Computed values

| Crystal | Symmetry | Case | Method | Result | experiment |
|---|---|---|---|---|---|
| K2NiF4-type Ba₂PbO₄ | - | - | HSE06 | formation energy -2.00 eV per atom | - |
| tetragonal BeTe | P4₂/mnm | - | HSE06 | calculated direct gap Eg^dir 2.90 eV; calculated electronic band gap Eg with SOC included 2.32 eV; ρ 4.84 g/cm3; energy relative to the most stable decomposition products 69 meV atom⁻¹ | BeTe (zinc blende, F-43m): smallest direct gap = 4.1 eV (300 K, optical reflection); BeTe (zincblende, F-43m): band gap = 2.7 eV, density = 5.09 g/cm³ (calculated density) |
| rhombohedral AgTaO₃ | R3̄c | - | r2SCAN | formation energy -2.23 eV per atom | - |
| tetragonal YHf₃Sb₂ | P4/nmm | - | r2SCAN | calculated band gap 0.00 eV | - |
| hexagonal InAlO₃ | P6₃/mmc | - | the study of doping limits (r²SCAN, against HSE06's band edges) | lowest Fermi level attainable by p-type doping, referenced to the VBM 0.76 eV; depth of the n-type pinning level below the bottom of the conduction band -0.65 eV | - |
| tetragonal K₂MgSnSe₂S₂ | P4̄2₁m | - | PBEsol | ρ 3.57 g/cm3; energy relative to the most stable decomposition products 27 meV atom⁻¹ | - |
| trigonal Ca₂Y₂Hf₄N₇ | P3m1 | - | r2SCAN | ρ 8.48 g/cm3; cohesive energy (E_coh) 6.49 eV per atom; DOS at the Fermi level 0.187 per eV per atom | - |
| HfMo7 | C2/m | (130) surface | r2SCAN | surface energy per unit area 3.01 J m-2 | - |
| hexagonal CsTa₆W₃Si₁₈N₃₆ | P6̄m2 | - | r2SCAN | formation energy -1.17 eV per atom | - |
| Heusler MgNi₂In(110) surface | - | no spin | r2SCAN | WF 4.31 eV | - |
| MoPt2 | P2/m | - | r2SCAN | mean atomic volume 15.2 Å³ per atom | MoPt2 (Immm): volume = 14.77 Å³/atom (diffraction) |
| monoclinic Ca₃CdO₄ | P2/c | - | r2SCAN | formation energy -2.74 eV per atom | - |
| triclinic Cs₂Y₂Ti₃O₁₀ | P1̄ | - | r²SCAN+U+rVV10 | calculated band gap 2.87 eV | - |
| tetragonal Cu₂CdSnS₄(100) surface | I4̄ | - | the study of adsorption in HSE06 (starting from r²SCAN+rVV10's structures) | O adsorption energy (HSE06) 0.81 eV; S adsorption energy (HSE06) -0.72 eV; E_ads(O) − E_ads(S) (HSE06) 1.52 eV | - |
| orthorhombic CaCuN | Pmmm | - | r2SCAN | total magnetic moment per atom 0.00 Bohr magnetons per atom | - |
| orthorhombic Sr₂PbO₄ | Pbam | - | r2SCAN | total magnetic moment per atom 0.00 Bohr magnetons per atom | - |